Compound	Symmetry	Case	observed	Method	Remark	Result
rhombohedral WS$_{2}$	-	ε$_{biax}$ = -1% in the (10$\bar{1}$0) plane	unstrained WS2 (3R, R3m): optical gap = 2.07 eV	HSE06@PBE	-	calculated electronic band gap 1.31 eV
Rb$_{6}$ClBr$_{5}$	C2/m, #12	-	-	DFT-LDA	-	calculated min. direct gap 3.779 eV
Ru$_{2}$PtNi	P3m1, #156	-1.5% equibiaxial strain in (0001), other strain components zero	-	r²SCAN	-	mean distance to the closest neighbouring atom 2.550 Å; minimum first-shell coordination distance d$_{min}$ of Pt 2.619 Å; longest Pt bond length in the first coordination shell 2.758 Å
RuCoAl	Cmcm, #63	-	-	GGA-PBEsol	-	magnetic moment per atom 0.63 μB/atom
Si2GeSn	P-4m2	+1.2% biaxial strain in the (001) plane	-	GGA-PBE	doubtful: the gap is so narrow that the bands may be crossed or inverted	calculated min. direct gap 0.113 eV
AlPO$_{4}$	I$\bar{4}$, #82	ε$_{biax}$ = +1% in the (001) plane	unstrained AlPO4 (I-4): volume = 12.94 Å³/atom (diffraction)	PET-MAD-S 1.6 (machine-learned potential)	-	atomic volume 15.7 A^3/atom
ZrTi$_{6}$PtSi$_{8}$	Pm, #6	uniaxial ε_[001] = +2.25%, ε$_{⊥}$ = 0	-	optB88-vdW	-	DOS near E$_{F}$ (about ±0.4 eV) 0.525 states/eV per atom
β-SrBr$_{2}$	Fm$\bar{3}$m, #225	-	SrBr2 (tetragonal, P4/n): density = 4.216 g/cm³ (298 K)	GGA-PBEsol	-	D$_{calc}$ 4.200 g/cm³; mean distance to the closest neighbouring atom 3.167 Å; a 7.314 Å; average distance from the Br site to its 4 nearest neighbors 3.167 Å
ZrNiSi$_{2}$	P4/mmm, #123	-	-	PET-OMat-S (machine-learned potential)	-	enthalpy of formation -0.48 eV per atom
HfGeO$_{4}$	P4/nbm, #125	-	-	GGA-PBE	doubtful	effective mass of electrons 0.64 m0
TlGaAlSb$_{3}$	P3m1, #156	-	-	PBE+D3(BJ)	doubtful: it includes the strain energy of another functional's geometry	enthalpy of formation 0.03 eV per atom
rutile FeF$_{2}$	P4$_{2}$/mnm, #136	uniaxial ε_[001] = +1%, ε$_{⊥}$ = 0	unstrained FeF2 (P42/mnm): highest zone-centre phonon = 494 cm⁻¹ (Raman)	GGA-PBE	without LO-TO splitting	highest Γ-point phonon frequency 461 cm⁻¹
Mg$_{4}$Ag$_{3}$Au	Im$\bar{3}$m, #229	ε$_{biax}$ = -1.5% in the (001) plane	-	MACE-MPA-0 (machine-learned potential)	-	atomic volume 18.2 A^3/atom
fcc Rh	-	-	a = 3.804 Å (fcc, 298 K), density = 12.4 g/cm³ (fcc, 293 K)	GGA-PBE	-	a 3.832 Å; D$_{calc}$ 12.15 g/cm³; mean distance to the closest neighbouring atom 2.710 Å
cubic InN	-	-	InN (P63mc): volume = 15.39 Å³/atom (diffraction)	DFT-LDA	-	atomic volume 15.1 A^3/atom
Ba3Ti2SnO9	Amm2	-	-	GGA-PBE	-	atomic volume 13.6 A^3/atom
IrCu3Al8	C222	+3% biaxial strain in the (001) plane, other dimensions held	-	r²SCAN	-	DOS near E$_{F}$ (about ±0.4 eV) 0.385 states/eV per atom; average in-plane stress (tensile positive) 7.457 GPa
Pd$_{2}$BiSn	P$\bar{6}$m2, #187	-	-	LAK	-	atomic volume 23.2 A^3/atom
ordered In$_{0.5}$Ga$_{0.5}$N	P3m1, #156	+1.5% axial strain in the [1$\bar{1}$00] direction	In0.5Ga0.5N (alloy, wurtzite, P63mc): band gap = 1.75 eV (film, 295 K, optical absorption)	GW (G₀W₀@PBEsol)	-	calculated min. direct gap 0.932 eV
TiVC$_{2}$	Pmmm, #47	-	-	GGA-PBEsol	-	DOS near E$_{F}$ (about ±0.2 eV) 0.544 states/eV per atom; average Fermi velocity 4.207 10⁵ m/s
Hf$_{2}$Ag	I4/mmm, #139	P = 1.5 GPa	-	RPBE	-	atomic volume 21.1 A^3/atom
FeCoPt$_{2}$	Fm$\bar{3}$m, #225	-	-	EAM (force field)	not the ground state	Voigt–Reuss–Hill shear modulus 55.56 GPa; isotropic Young's modulus in the Voigt–Reuss–Hill (VRH) scheme 154.7 GPa; elastic stiffness c11 270.3 GPa; elastic stiffness c12 225.0 GPa; elastic stiffness c44 99.73 GPa; Poisson's ratio from the Hill-averaged bulk and shear moduli 0.393
Janus SnSSe	-	-	SnSSe (alloy, P-3m1): band gap = 1.59 eV (nanostructure, diffuse reflectance)	GW (G₀W₀@PBE)	-	calculated electronic band gap 1.36 eV
Cu$_{6}$CoO$_{4}$	P4$_{2}$/nmc, #137	-	-	PBE+U	-	a 7.069 Å; lattice parameter c 5.327 Å
NiSi$_{2}$	Fm$\bar{3}$m, #225	+2% axial strain in the [111] direction	unstrained NiSi2 (Fm-3m): volume = 13.17 Å³/atom (diffraction)	GGA-PBE	-	atomic volume 13.6 A^3/atom
NaFeRhF$_{6}$	P4$_{2}$nm, #102	-	-	PBE+U	-	enthalpy of formation -2.40 eV per atom
ordered NbSSe$_{0.5}$Te$_{0.5}$	P3m1, #156	-	-	MACE-MPA-0 (machine-learned potential)	doubtful: it includes the strain energy of another functional's geometry	enthalpy of formation -0.79 eV per atom
monoclinic CoGe	C2/m	+1.6% biaxial strain in the (001) plane	-	GGA-PBE	-	DOS near E$_{F}$ (about ±0.2 eV) 0.569 states/eV per atom
SnGeBi4S8	-	sheet	-	GLLB-SC	-	effective mass of electrons 0.18 m0
ordered Hf$_{0.25}$Zr$_{0.75}$O$_{2}$	Amm2, #38	ε$_{biax}$ = -0.5% in the (010) plane	-	rSCAN	-	calculated min. direct gap 4.729 eV
Ba2ZrSnSe6	P4/mmm	-	-	r²SCAN	-	DOS near E$_{F}$ (about ±0.2 eV) 0.351 states/eV per atom
SnSi5	P3m1	+3.6% shear strain between [0001] and [11-20]	-	GFN1-xTB (tight binding)	without LO-TO splitting	highest Γ-point phonon frequency 467 cm⁻¹